[PBEsol] O₇ScTi₂Y (C2, No. 5) (remark: doubtful): average electron effective mass = 3.59 m₀
[GFN1-xTB (tight binding)] Mo₂S₈VW (Imm2, No. 44), (010) plane strained biaxially by -3.6% (remark: doubtful: it relaxed to a cell whose proportions differ from the given one's by over 8%): mean atomic volume = 16 A^3/atom
[LAK] LiNbO3 (Pm-3m) (remark: without LO-TO splitting): ω_max(Γ) = 536 cm^-1; vs experimental value: LiNbO3 (R-3): highest zone-centre phonon = 738 cm⁻¹ (powder, Raman scattering)
[LDA] Ge₂O₈SiSn (Cmm2, No. 35): formation enthalpy = -2.2 eV/atom
[PBEsol] Cr3MnSe4 (P2/m), +1.2% uniaxial strain along [100]: maximum distance from Se to its first-shell neighbors = 2.576 angstrom, strain averaged over the two transverse directions = -0.468 %
[PBEsol] K2CaSiO4 (I-42m): hole effective mass (harmonic mean over directions) = 2.533 m₀
[PBE] hexagonal LiO (P6₃/mmc, No. 194), uniaxial [11-20] strain of +1% (remark: doubtful): hole effective mass (harmonic mean over directions) = 2.710 m₀
[PBE] Bi₃Br₃Ga (Pm-3m, No. 221): mean atomic volume = 33 A^3/atom